Substitutional Nd on the La site in rhombohedral perovskite LaGaO3 (1 in every 6 substituted) was studied in HSE06 (remark: doubtful), where its theoretical widest band gap in the vicinity of the Fermi level equals 5.264 eV. Experimentally, undoped LaGaO3 (Pnma) has a band gap of 4.4 eV.
Within SCAN+rVV10, neutral antisite Ca on the Sr sublattice in Sr-Ca-Pt compound SrCaPt (F-43m) (supercell size: 48 atoms) is found to have a theoretical energy separation between the highest filled and lowest empty states of 0.000 eV.